Formula & Symmetry & System & Method & Remark & Result & expt. \\
\hline
Nb₂CoAl₄ & #8 & (110)-layered antiferromagnetic order & HSE06 & - & theoretical electronic band gap 0.0 eV & - \\
Y3Pd2In3 & P-62m & -0.8% biaxial strain in the (0001) plane & rMS-RPBEl & - & theoretical electronic band gap 0.0 eV & - \\
In₄AlP₂Sb₃ & #44 & - & r2SCAN & - & calculated density 5.072 g/cm³; mean distance to the closest neighbouring atom 2.661 Å; cell length a 4.384 Å; b 4.414 Å; unit-cell parameter c 30.91 Å; mean bond length between the P site and its 4 nearest neighbours 2.577 Å & - \\
CaPb₂Te₂Se & #71 & - & RS-DDH & - & theoretical minimum vertical band gap 1.541 eV & - \\
VMnFe4 & F-43m & - & PET-OMat-S (machine-learned potential) & - & G_VRH 80.19 GPa; Hill Young's modulus EH 200.3 GPa; single-crystal elastic constant C11 214.3 GPa; single-crystal elastic constant C12 92.21 GPa; single-crystal elastic constant C44 96.27 GPa; polycrystalline Poisson's ratio ν (Hill average) 0.249 & - \\
Rb₂CsNbO₄ & #40 & - & LDA & - & theoretical electronic band gap 3.0 eV & - \\
Zn2Mg3S4Se & R3m & - & PBEsol & - & me* 0.20 m_e & - \\
Ni₂CuSn & #225 & uniaxially strained by +1% along [110] & PET-OMat-S (machine-learned potential) & - & V/N 13 Å³ per atom & unstrained Ni2CuSn (Fm-3m): volume 13.05 Å³/atom (diffraction) \\
ZrTeFI & #6 & - & r2SCAN+D3(BJ) & - & energy difference ΔE with respect to the R3m arrangement having 40% dissimilar-atom pairs 14.45 meV per atom & - \\
α-NaCoO₂ & - & uniaxial strain ∥ [1-100]: +1%, transverse dimensions constant & PBEsol & - & strain-induced change in total energy 0.832 meV per atom; uniaxial stress (tension positive) 3.258 GPa & - \\
Sr2CoO3Cl & P4/nmm & spins ferromagnetic & r2SCAN & doubtful: the run may have ended in a false, metastable or unconverged electronic or spin state & cell length a 3.830 Å; unit-cell parameter c 14.76 Å; calculated density 4.873 g/cm³; mean distance to the closest neighbouring atom 2.247 Å & Sr2CoO3Cl (P4/nmm): a = 3.903, c = 14.309 Å (diffraction) \\
Sc₂BiSb & #187 & - & r2SCAN-L & - & density of states within about 0.4 eV of the Fermi energy 0.245 states/eV per atom & - \\
Mg2Sc6O & Fm-3m & -3.6% biaxial strain in the (001) plane & LDA & - & density of states within about 0.2 eV of the Fermi energy 1.235 states/eV per atom & - \\
TiW₂Mn & #129 & +1.2% biaxial strain parallel to (001) & PBEsol & - & reflectivity R(λ = 589 nm) 59.54 %; n at 589 nm 4.211; optical constant k at λ = 589 nm 3.805; n at 193 nm 1.038; optical constant k at λ = 193 nm 3.044 & - \\
MnCoGe & P63/mmc & - & LDA & - & magnetization M 0.9 μB/atom & saturation moment per atom 0.9 μB (Ni2In type) \\
MgBe4SSe4 & R3m & +2% biaxial strain in the (10-10) plane & PET-OMAD-S (machine-learned potential) & - & strain-induced change in total energy 6.468 meV per atom; average in-plane stress (σxx + σyy)/2 (tensile > 0) 2.828 GPa & - \\